DFT results

Q: What does r2SCAN give for trigonal rubidium gadolinium bis(molybdate) (space group P-3m1)?
A: The mean atomic volume is 20.2 Å³ per atom.

Task: estimate the r2SCAN result for hexagonal ScRh6SiP3 (space group P-6).
Answer: mean atomic volume 14.0 Å³ per atom

Q: What does r2SCAN+rVV10 give for InAsSe3 (space group C2/m)?
A: The mean atomic volume is 29.3 Å³ per atom.

Task: estimate the r2SCAN+U+rVV10 result for monoclinic MnSO3·3H2O (space group P2_1/c).
Answer: mean atomic volume 8.9 Å³ per atom
Measurements on MnH6SO6 (P212121) find a volume of 9.38 Å³/atom (295 K, diffraction).